{"formula": "Heusler Co2FeIn", "sg": "Fm-3m", "xc": "PBE", "magnetic moment [μB/atom]": 1.28}
{"formula": "MnNi2Pd", "sg": "Pmmm", "xc": "PBE", "magnetic moment [μB/atom]": 0.00}
{"formula": "Co2MgO8V2", "sg": "C2/m", "xc": "PBE+U", "magnetic moment [μB/atom]": 0.46}
{"formula": "MgNiO6Ti2", "sg": "R3", "case": "-1% (0001) biaxial strain", "xc": "PBEsol+U", "magnetic moment [μB/atom]": 0.20}
{"formula": "L10 CoPt", "sg": "P4/mmm", "xc": "revPBE", "magnetic moment [μB/atom]": 1.12, "measured": "net moment 1.2 μB/atom"}
{"formula": "VO (vanadium(II) oxide)", "sg": "R-3m", "case": "under uniaxial strain of -0.5% in the [0001] direction", "xc": "PBE", "magnetic moment [μB/atom]": 0.00}
{"formula": "BaCuO5RuY", "sg": "P4mm", "case": "+1.6% equibiaxial strain in (001), other strain components zero", "xc": "PBEsol", "remark": "doubtful", "magnetic moment [μB/atom]": 0.07}
{"formula": "C3Eu3Fe", "sg": "P63/m", "xc": "PBE+U", "magnetic moment [μB/atom]": 3.00}
{"formula": "FeCo2Ni", "sg": "P2/m", "case": "on the lattice of FeCo2Pd", "xc": "optB86b-vdW", "magnetic moment [μB/atom]": 1.65}
{"formula": "N3NbTiV", "sg": "Imm2", "case": "under uniaxial strain of +3% in the [100] direction", "xc": "PBE", "magnetic moment [μB/atom]": 0.13}
{"formula": "Pb2FeTaO6 (lead ferrotantalate)", "sg": "P4/mmm", "case": "+2% (100) biaxial strain", "xc": "PBE", "magnetic moment [μB/atom]": 0.42}
{"formula": "CeRhIn5", "sg": "P4/mmm", "xc": "PBEsol", "magnetic moment [μB/atom]": 0.11}
{"formula": "SeTeV", "case": "two-dimensional (2D) nanosheet, lattice parameters set to NbTeSe values", "xc": "LDA", "magnetic moment [μB/atom]": 0.24}
{"formula": "FeCl3", "case": "sheet", "xc": "PBEsol", "remark": "not the ground state", "magnetic moment [μB/atom]": 1.25}
{"formula": "CEuPRu2", "sg": "Cmcm", "xc": "PBE+U", "magnetic moment [μB/atom]": 0.00}
{"formula": "B6CdEu2O12", "sg": "R-3", "xc": "PBE+U", "magnetic moment [μB/atom]": 0.67}
{"formula": "Cl2GdP2Ta", "sg": "R-3m", "xc": "r2SCAN", "magnetic moment [μB/atom]": 1.17}
{"formula": "BaCs4F12Ni3", "sg": "R-3m", "xc": "PBE+U", "magnetic moment [μB/atom]": 0.30}
{"formula": "Bi2NiO6V", "sg": "R3", "xc": "r2SCAN", "magnetic moment [μB/atom]": 0.30}
{"formula": "LiNiO2 (lithium nickel dioxide)", "sg": "P4/mmm", "case": "+1.5% (110) biaxial strain", "xc": "PBEsol", "magnetic moment [μB/atom]": 0.00}
{"formula": "Ni3Pd", "sg": "R-3m", "xc": "vdW-DF", "magnetic moment [μB/atom]": 0.56, "measured": "Ni0.75Pd0.25 (alloy, Fm-3m): saturation moment per atom 0.59 μB"}
{"formula": "YScV2O6", "sg": "P-3m1", "case": "spins alternating (0001) planes", "xc": "r2SCAN", "magnetic moment [μB/atom]": 0.00}
{"formula": "GdMn2Sb2", "sg": "P-3m1", "xc": "WC", "magnetic moment [μB/atom]": 3.01}
{"formula": "Mn2SeTe", "sg": "R3m", "xc": "TPSS", "remark": "not the ground state", "magnetic moment [μB/atom]": 2.49}